Simulation summary

crystal, symmetry, system, experimental value, theory, remark, result
hcp La, P63/mmc, +2.4% uniaxial strain along [11-20], unstrained La (Fm-3m): volume = 37.30 Å³/atom (diffraction), PET-MAD-S 1.6 (machine-learned potential), doubtful: it relaxed to a cell whose proportions differ from the given one's by over 8%, cell volume per atom 37.0 Å³ per atom
SnPbLa2O6, R-3, -, -, r2SCAN+rVV10, without LO-TO splitting, ω_max(Γ) 619 cm^-1